Co$_2$NiCu intermetallic (Pmm2, #25) ((001) in-plane biaxial strain of -2.4%) was studied in PBEsol, where its lattice parameter a equals 2.402 Å, its cell length b equals 3.962 Å, its unit cell dimension c equals 4.350 Å, its density ρ equals 9.631 g/cm3, its average nearest-neighbor distance ⟨d$_{NN}$⟩ equals 2.402 Å and its minimum distance from Ni to its nearest neighbors equals 2.402 Å. cesium sodium cobalt fluoride (Cs$_2$NaCoF$_6$) (Fm$\bar{3}$m, #225) (-1.5% [111] uniaxial strain) was studied in PBEsol, where its lattice parameter a equals 8.633 Å, its density ρ equals 4.768 g/cm3, its average nearest-neighbor distance ⟨d$_{NN}$⟩ equals 2.206 Å, its minimum distance from Co to its nearest neighbors equals 1.945 Å, its longest Co bond length in the first coordination shell equals 1.945 Å and its ⟨ε$_⊥$⟩ equals 0.405 %. Within r2SCAN, scandium indium aluminum nitride (ScIn$_2$AlN$_4$) (C2/m, #12) is found to have a lattice parameter a of 10.51 Å, a cell length b of 3.175 Å, a unit cell dimension c of 5.505 Å, a density ρ of 6.567 g/cm3, an average nearest-neighbor distance ⟨d$_{NN}$⟩ of 2.178 Å and a lattice parameter β (conventional cell) of 100.1 degrees. W3MoS2Se6 (Pm) was studied in PBE+D3(BJ), where its lattice parameter a equals 5.620 Å, its cell length b equals 3.248 Å, its unit cell dimension c equals 12.66 Å, its density ρ equals 8.515 g/cm3, its average nearest-neighbor distance ⟨d$_{NN}$⟩ equals 2.490 Å and its lattice parameter β (conventional cell) equals 90.02 degrees. Within PBE, lithium zinc carbide (LiZnC$_{12}$) (P6/mmm, #191) is found to have a lattice parameter a of 4.296 Å, a unit cell dimension c of 11.79 Å, a density ρ of 1.907 g/cm3 and an average nearest-neighbor distance ⟨d$_{NN}$⟩ of 1.700 Å. Within PBEsol, aluminum gallium oxide (AlGaO$_3$) (R$\bar{3}$, #148) ((0001) in-plane biaxial strain of +1.5%) is found to have a lattice parameter a of 4.960 Å, a unit cell dimension c of 13.14 Å, a density ρ of 5.152 g/cm3, an average nearest-neighbor distance ⟨d$_{NN}$⟩ of 1.901 Å, a minimum distance from Al to its nearest neighbors of 1.894 Å and a longest Al bond length in the first coordination shell of 1.974 Å. Ir2GeSi2 (I4/mmm) (+2.25% biaxial strain in the (001) plane) was studied in PBEsol, where its lattice parameter a equals 4.167 Å, its unit cell dimension c equals 9.319 Å, its density ρ equals 10.53 g/cm3, its average nearest-neighbor distance ⟨d$_{NN}$⟩ equals 2.507 Å, its minimum distance from Ge to its nearest neighbors equals 3.126 Å and its longest Ge bond length in the first coordination shell equals 3.166 Å. potassium silver telluride (K$_5$AgTe$_3$) (P$\bar{6}$2m, #189) (external pressure of 2 GPa) was studied in PBEsol, where its lattice parameter a equals 9.046 Å, its unit cell dimension c equals 4.577 Å, its density ρ equals 3.513 g/cm3, its average nearest-neighbor distance ⟨d$_{NN}$⟩ equals 3.056 Å, its minimum distance from K to its nearest neighbors equals 3.178 Å and its longest K bond length in the first coordination shell equals 3.493 Å. In$_4$NP$_3$ (R3m, #160) (-2% [1$\bar{1}$00] uniaxial strain) was studied in PBE, where its lattice parameter a equals 4.010 Å, its unit cell dimension c equals 40.05 Å, its density ρ equals 4.987 g/cm3, its average nearest-neighbor distance ⟨d$_{NN}$⟩ equals 2.418 Å, its minimum distance from P to its nearest neighbors equals 2.517 Å and its longest P bond length in the first coordination shell equals 2.580 Å. TaWCN (R3m) (+1.5% uniaxial strain along [0001]) was studied in PBEsol, where its lattice parameter a equals 3.104 Å, its unit cell dimension c equals 15.44 Å, its density ρ equals 15.11 g/cm3, its average nearest-neighbor distance ⟨d$_{NN}$⟩ equals 2.135 Å, its minimum distance from C to its nearest neighbors equals 2.077 Å and its longest C bond length in the first coordination shell equals 2.173 Å. PbHfO$_2$S (P4/mmm, #123) was studied in PBE, where its lattice parameter a equals 4.128 Å, its unit cell dimension c equals 5.200 Å, its density ρ equals 8.430 g/cm3, its average nearest-neighbor distance ⟨d$_{NN}$⟩ equals 2.342 Å, its minimum distance from S to its nearest neighbors equals 2.600 Å and its longest S bond length in the first coordination shell equals 2.919 Å. Within PBE, Hf2Mo2C3 (R3m) (+1% biaxial strain in the (11-20) plane) is found to have a lattice parameter a of 3.236 Å, a unit cell dimension c of 30.22 Å, a density ρ of 10.73 g/cm3, an average nearest-neighbor distance ⟨d$_{NN}$⟩ of 2.176 Å, a minimum distance from C to its nearest neighbors of 2.045 Å and a longest C bond length in the first coordination shell of 2.362 Å. scandium vanadium nitride (Sc$_2$VN$_3$) (P$\bar{3}$m1, #164) was studied in LDA, where its lattice parameter a equals 3.029 Å, its unit cell dimension c equals 7.433 Å, its density ρ equals 5.141 g/cm3, its average nearest-neighbor distance ⟨d$_{NN}$⟩ equals 2.126 Å, its minimum distance from N to its nearest neighbors equals 2.074 Å and its longest N bond length in the first coordination shell equals 2.182 Å. strontium iron hafnium oxide (SrFe$_2$HfO$_6$) (R32, #155) was studied in r2SCAN, where its lattice parameter a equals 5.485 Å, its unit cell dimension c equals 13.25 Å, its density ρ equals 6.836 g/cm3 and its average nearest-neighbor distance ⟨d$_{NN}$⟩ equals 2.009 Å. Within PBE, spinel CdGa$_2$O$_4$ (Fd$\bar{3}$m, #227) is found to have a lattice parameter a of 8.737 Å, a density ρ of 6.291 g/cm3, an average nearest-neighbor distance ⟨d$_{NN}$⟩ of 2.057 Å, a minimum distance from Ga to its nearest neighbors of 2.040 Å and a longest Ga bond length in the first coordination shell of 2.040 Å. In experiments on it, a = 8.57 Å (spinel) and the density is 6.62 g/cm³ (spinel, X-ray density). lead calcium hafnium oxide (PbCaHf$_2$O$_6$) (P4/mmm, #123) was studied in PBEsol, where its lattice parameter a equals 5.773 Å, its unit cell dimension c equals 4.081 Å, its density ρ equals 8.547 g/cm3 and its average nearest-neighbor distance ⟨d$_{NN}$⟩ equals 2.207 Å. Within r2SCAN, Hf$_6$CN$_5$ (P$\bar{3}$m1, #164) (-1% [1$\bar{1}$00] uniaxial strain) is found to have a lattice parameter a of 3.187 Å, a unit cell dimension c of 15.71 Å, a density ρ of 13.76 g/cm3, an average nearest-neighbor distance ⟨d$_{NN}$⟩ of 2.247 Å, a minimum distance from Hf to its nearest neighbors of 2.239 Å and a longest Hf bond length in the first coordination shell of 2.311 Å. Within PBEsol, cesium lead cadmium chloride (Cs$_2$PbCdCl$_6$) (P4/mmm, #123) ((001) in-plane biaxial strain of -0.5%) is found to have a lattice parameter a of 5.447 Å, a unit cell dimension c of 10.71 Å, a density ρ of 4.170 g/cm3, an average nearest-neighbor distance ⟨d$_{NN}$⟩ of 2.853 Å, a minimum distance from Cl to its nearest neighbors of 2.513 Å and a longest Cl bond length in the first coordination shell of 2.723 Å. Within PBE+U, gadolinium palladium arsenide (GdPd$_3$As$_2$) (C2/m, #12) is found to have a lattice parameter a of 16.75 Å, a cell length b of 4.094 Å, a unit cell dimension c of 10.08 Å and a lattice parameter β (conventional cell) of 107.8 degrees. As measured, GdPd3As2 (C2/m) has a = 16.563, b = 4.046, c = 9.937 Å (single crystal, single-crystal X-ray diffraction, on the paper's own axes). Within r2SCAN, Cd$_3$SeTe$_2$ (Imm2, #44) is found to have a lattice parameter a of 4.544 Å, a cell length b of 13.63 Å, a unit cell dimension c of 6.400 Å, a density ρ of 5.627 g/cm3, an average nearest-neighbor distance ⟨d$_{NN}$⟩ of 2.723 Å and a minimum distance from Se to its nearest neighbors of 2.663 Å. titanium vanadium oxide (TiVO$_4$) (Cmmm, #65) was studied in PBE, where its lattice parameter a equals 6.518 Å, its cell length b equals 6.578 Å, its unit cell dimension c equals 2.906 Å, its density ρ equals 4.340 g/cm3 and its average nearest-neighbor distance ⟨d$_{NN}$⟩ equals 1.937 Å. Within PBE+U, scandium manganese fluoride (ScMn$_2$F$_8$) (I$\bar{4}$2m, #121) is found to have a lattice parameter a of 4.938 Å and a unit cell dimension c of 10.82 Å. ThBi$_2$ intermetallic (P4/nmm, #129) was studied in r2SCAN, where its lattice parameter a equals 4.542 Å, its unit cell dimension c equals 9.374 Å, its density ρ equals 11.16 g/cm3 and its average nearest-neighbor distance ⟨d$_{NN}$⟩ equals 3.278 Å. Experimentally, it has a = 4.492 Å (C38). Pt$_3$NiGe$_2$Si$_2$ (Pm, #6) was studied in PBE, where its lattice parameter a equals 5.589 Å, its cell length b equals 3.630 Å, its unit cell dimension c equals 6.049 Å, its density ρ equals 11.44 g/cm3, its average nearest-neighbor distance ⟨d$_{NN}$⟩ equals 2.427 Å and its lattice parameter β (conventional cell) equals 90.52 degrees. WMoS$_2$Se$_2$ (P$\bar{6}$m2, #187) (-2% [1$\bar{1}$00] uniaxial strain) was studied in PBE+D3(BJ), where its lattice parameter a equals 3.166 Å, its unit cell dimension c equals 12.49 Å, its density ρ equals 7.590 g/cm3, its average nearest-neighbor distance ⟨d$_{NN}$⟩ equals 2.452 Å, its minimum distance from S to its nearest neighbors equals 2.404 Å and its longest S bond length in the first coordination shell equals 2.420 Å. Within PBE+U, europium indium carbide (Eu$_4$In$_2$C) (I4$_1$/amd, #141) is found to have a lattice parameter a of 5.208 Å and a unit cell dimension c of 31.14 Å. Within rev-vdW-DF2, iron selenide (FeSe) (Cmme, #67) ((001) in-plane biaxial strain of +2.4%) is found to have a lattice parameter a of 5.208 Å, a cell length b of 5.304 Å, a unit cell dimension c of 5.444 Å, a density ρ of 5.955 g/cm3, an average nearest-neighbor distance ⟨d$_{NN}$⟩ of 2.338 Å and a minimum distance from Se to its nearest neighbors of 2.338 Å. As measured, FeSe (Cmme) has a = 5.309, b = 5.331, c = 5.487 Å (50 K, neutron powder diffraction, on the paper's own axes). As measured, unstrained FeSe (P4/nmm) has a density of 6.7 g/cm³ (300 K). Within PBE, cobalt manganese arsenide (CoMnAs$_2$) (Pmn2$_1$, #31) (external pressure of 8 GPa) is found to have a lattice parameter a of 3.361 Å, a cell length b of 5.321 Å, a unit cell dimension c of 5.873 Å, a density ρ of 8.339 g/cm3, an average nearest-neighbor distance ⟨d$_{NN}$⟩ of 2.313 Å and a minimum distance from Co to its nearest neighbors of 2.319 Å. Within PBE, In$_6$SbAs$_2$P$_3$ (P31m, #157) ((0001) in-plane biaxial strain of -1%) is found to have a lattice parameter a of 7.432 Å, a unit cell dimension c of 7.178 Å, a density ρ of 5.096 g/cm3, an average nearest-neighbor distance ⟨d$_{NN}$⟩ of 2.618 Å, a minimum distance from As to its nearest neighbors of 2.627 Å and a longest As bond length in the first coordination shell of 2.691 Å. Cd2SSe (P3m1) (+1.5% uniaxial strain along [11-20]) was studied in PBEsol, where its lattice parameter a equals 4.198 Å, its unit cell dimension c equals 13.67 Å, its density ρ equals 5.287 g/cm3, its average nearest-neighbor distance ⟨d$_{NN}$⟩ equals 2.559 Å, its minimum distance from S to its nearest neighbors equals 2.523 Å and its longest S bond length in the first coordination shell equals 2.552 Å. calcium indium arsenide (Ca$_3$In$_2$As$_4$) (Pnnm, #58) ((010) in-plane biaxial strain of +1.5%) was studied in PBEsol, where its lattice parameter a equals 6.615 Å, its cell length b equals 15.89 Å, its unit cell dimension c equals 4.391 Å, its density ρ equals 4.674 g/cm3, its average nearest-neighbor distance ⟨d$_{NN}$⟩ equals 2.775 Å and its minimum distance from As to its nearest neighbors equals 2.665 Å. When Ca3In2As4 (Pnnm) is measured, a = 6.595 Å (crystal structure determination, on the paper's own axes). When unstrained Ca3In2As4 (orthorhombic) is measured, the density is 4.69 g/cm³ (calculated from X-ray cell). rutile VO2 (P42/mnm) (-2% uniaxial strain along [001]) was studied in PBEsol, where its lattice parameter a equals 4.580 Å, its unit cell dimension c equals 2.759 Å, its density ρ equals 4.759 g/cm3, its average nearest-neighbor distance ⟨d$_{NN}$⟩ equals 1.903 Å, its minimum distance from O to its nearest neighbors equals 1.903 Å and its longest O bond length in the first coordination shell equals 1.927 Å. Experiment gives unstrained VO2 (rutile R, P42/mnm) a = 4.55, c = 2.86 Å (high-temperature phase). Experiment gives unstrained VO2 (tetragonal, P42/mnm) a density of 4.65 g/cm³ (theoretical density).